Simulation summary

## hexagonal Fe$_3$UB$_2$ in P6/mmm, (0001) plane strained biaxially by +3%
CHGNet 0.3.0 (machine-learned potential) results
strain energy: 11.07 meV/atom
mean in-plane stress (negative in compression): 5.683 GPa

## cubic ScTaMoIr in #216
MS-B86bl results
density of states within about 0.2 eV of the Fermi energy: 0.985 states/eV per atom
average v$_F$: 3.252 10⁵ m/s

## C8H8Br4 in P21/c, at 1 GPa
rVV10 results
atomic volume: 12 A^3/atom
experiment: C8H8Br4 (P21/c) at ambient pressure: volume 13.40 Å³/atom (173 K, diffraction)

## δ-AuSn in #194
r2SCAN+SOC results
formation energy per atom: -0.1 eV/atom
experiment: formation enthalpy -30.5 kJ/mol, or -0.158 eV per atom (at 273 K, by metal solution calorimetry)

## trigonal La$_2$GeBr$_2$ in #164, fixed La$_2$SiBr$_2$ cell
DFT-LDA results
computed E$_g$^dir: 0.306 eV

## tetragonal Cu$_5$WSi$_4$ in #123
PET-OMat-S (machine-learned potential) results
atomic volume: 13 A^3/atom

## ordered K0.5Rb2.5AgBr2 in C2/m, monoclinic, [100] axis strained by -2.25%, remaining dimensions unchanged
MACE-MPA-0 (machine-learned potential) results
strain energy: 1.159 meV/atom
σ (uniaxial, tension positive): -0.388 GPa

## orthorhombic Nb$_2$MoWS$_8$ in #25
rVV10 results
computed energy gap: 0.0 eV

## tetragonal PbGeS$_2$ in #123
PET-OMat-S (machine-learned potential) results
second-order elastic constant C$_{44}$: 19.51 GPa
VRH Poisson's ratio: 0.287
longitudinal acoustic velocity (polycrystalline average): 4.182 km s⁻¹
aggregate shear-wave velocity V$_S$: 2.285 km s⁻¹
elastic Debye temperature θ$_D$: 263.1 K

## Sr6AsP2At3 in C2/m
r2SCAN meta-GGA results
remark: doubtful
CBM effective mass: 0.45 m_e

## monoclinic ZrTiSe$_2$S$_2$ in #10, -0.75% equibiaxial strain in (100)
HSE06+D3 results
computed energy gap: 0.6 eV

## orthorhombic Sr$_4$AuZn$_3$ in #25, -2% equibiaxial strain in (001)
HISS+SOC results
computed energy gap: 0.0 eV